First-principles data

* Cd₂HgS₃ [P3m1, #156], neutral vacancy on the S sublattice (site 2 of 6), 36-atom cell, from the pure elements: MACE-MPA-0 (machine-learned potential) formation energy 1.58 eV
* CaF2-type platinum dialuminide: rev-vdW-DF2 density of states within about 0.4 eV of the Fermi level 0.384 states/eV per atom
* CuAlNBr [I2₁2₁2₁, #24], neutral vacancy on the Cu sublattice, under +1.6% of biaxial strain in the (001) plane (on the ordered crystal's own axes), 32-atom cell: DFT-PBEsol mean outward shift of the defect site's first shell of neighbours 0.066 Å, largest shift of a host atom 0.091 Å
* BiSb3Te6 [Cm], sheet, 2 layers: PBE+D3 calculated band gap 0.42 eV; vs expt.: bulk BiSb3Te6 (alloy, R-3m): band gap = 0.17 eV (FTIR absorption edge)
* MnCoPd₂(110) [Pmmm, #47], 4.4 Å film: DFT-PBE magnetic moment 1.70 μB per atom
* Li₃TlTe₂Se [P4/mmm, #123]: revPBE density of states within about 0.4 eV of the Fermi level 0.373 states/eV per atom, highest zone-centre vibration of the computed cell 280.2 cm⁻¹
* gallium monoarsenide, thin (110)-oriented layer, about 8 Å thick, with P for the outermost As: DFT-PBE ionization energy 5.14 eV
* Al₆As₃SbP₂ [Cm, #8]: DFT-PBEsol formation energy -0.41 eV per atom